Al2Cr3Mn (P4mm, no. 99), fixed Cr3MnGa2 cell by HSE → lowest optical phonon at the zone centre (negative if imaginary) 165.5 cm⁻¹
In3GaP2Sb2 (Cm), at 1 GPa by SG4 → volume 27.6 Å³ per atom
BrIO2Sc2 (C2/m, no. 12) by N12 (remark: doubtful: it includes the strain energy of another functional's geometry) → energy of formation -2.57 eV per atom
Ag4Hf3Sc (I4mm, no. 107) by GGA-PBEsol → density of states within about 0.2 eV of the Fermi level 0.618 states/eV per atom, shear modulus (Hill average) 53.72 GPa, Young's modulus (Hill average) 140.1 GPa, elastic constant C11 207.1 GPa, elastic constant C12 49.11 GPa, elastic constant C13 101.2 GPa
AuCaIn2 (Cmcm, no. 63) by HSE → computed band gap 0.00 eV [lab value: band gap = 0 eV (metallic, no gap)]
AuNiPdSn2 (P3m1, no. 156) by SevenNet-0 (machine-learned potential) → energy of formation -0.29 eV per atom
B1 PbSe, ε_[111] = -2.4%, uniaxial by GGA-PBEsol (remark: without LO-TO splitting) → top optical phonon 62 cm⁻¹ [lab value: unstrained PbSe (Fm-3m): zone-centre TO phonon = 44 cm⁻¹ (300 K)]
BiSBr (P21/m), +1.6% biaxial strain in the (100) plane, other dimensions held by r2SCAN+D4+SOC → computed band gap 1.18 eV [lab value: unstrained BiSBr (SbSI type, Pnma): band gap = 1.88 eV]